Computed values

1. B2 RuSi: PBE+SOC computed band gap 0.00 eV; vs lab value: RuSi (P213): band gap 0.26 eV (electrical transport)
2. BiSbS3 [R3m]: HSE06@PBE computed band gap 0.81 eV
3. Pb2Bi2Se5 [P-3m1]: GW (G0W0 from PBE) computed band gap 0.60 eV
4. As$_{2}$AlB$_{3}$N$_{6}$ [P3m1]: PBE+D3(BJ) computed band gap 0.00 eV
5. Zn$_{2}$SeTe [P$\bar{6}$m2]: HSEsol computed band gap 0.00 eV; vs lab value: ZnSe0.5Te0.5 (alloy, F-43m): band gap 2.3 eV
6. SnSiO$_{4}$ [Cmmm], +0.5% equibiaxial strain in (001): GGA-PBEsol computed band gap 1.99 eV
7. Li$_{2}$BiNbO$_{6}$ [P4/m], under an applied pressure of 16 GPa: r2SCAN meta-GGA (remark: doubtful) computed band gap 0.87 eV
8. PtCo$_{2}$NiSi$_{8}$ [R3m]: GGA-PBEsol computed band gap 0.00 eV
9. NaSbF$_{6}$ [Fm$\bar{3}$m]: PW91 computed band gap 5.09 eV
10. AuCuSn2 [P-3m1], +1.2% uniaxial strain along [0001]: GGA-PBEsol computed band gap 0.00 eV
11. emplectite (CuBiS$_{2}$): HSE03 computed band gap 1.10 eV; vs lab value: band gap 1.65 eV
12. CdI2-type MgI2 [P-3m1], +3.38% shear strain between [1-100] and [11-20]: PBE+D3(BJ) computed band gap 3.35 eV
13. cubic GaAs, under biaxial strain of -2.4% in the (001) plane, other dimensions fixed: GW (G0W0 from PBE) computed band gap 0.96 eV; vs lab value: unstrained GaAs (zincblende, F-43m): band gap 1.42 eV (300 K, spectroscopic ellipsometry)
14. Sc$_{3}$Ga$_{2}$AlN$_{6}$ [Cm], under an applied pressure of 16 GPa: r2SCAN meta-GGA computed band gap 2.24 eV
15. BaSrZrTiO$_{6}$ [P4/n]: GGA-PBEsol computed band gap 2.46 eV
16. HfO2 [P42/nmc], -1% biaxial strain in the (001) plane: GGA-PBEsol computed band gap 4.56 eV; vs lab value: unstrained HfO2 (phase not stated): band gap 5.65 eV (indirect)
17. AlNbTe4 [I222], +6.75% shear strain between [010] and [001]: B3PW91 computed band gap 1.43 eV
18. Sn$_{2}$S$_{3}$Se [Cm], ordered Cm structure with 38% unlike-atom pairs: HSE06+D3(BJ) computed band gap 1.52 eV
19. CdHgSe$_{2}$ [P3m1], under biaxial strain of -4.5% in the (11$\bar{2}$0) plane, other dimensions fixed: GGA-PBEsol (remark: doubtful: the gap is so narrow that the bands may be crossed or inverted) computed band gap 0.05 eV
20. NbWS$_{4}$ [P$\bar{6}$m2]: r2SCAN+rVV10 computed band gap 0.00 eV
21. Fe$_{2}$OF$_{3}$ [Cmcm], -0.5% equibiaxial strain in (001): LDA+U (remark: not the ground state) computed band gap 0.00 eV
22. CaCdCl$_{4}$ [P2/m]: PBE+D3(BJ) computed band gap 3.79 eV
23. GaAl2F9 [P4/mmm]: HSE06@PBE computed band gap 7.94 eV
24. WMo$_{3}$Se$_{8}$ [Pmm2], +2.25% axial strain along [100] at fixed cross-section: HSE06@PBE computed band gap 1.29 eV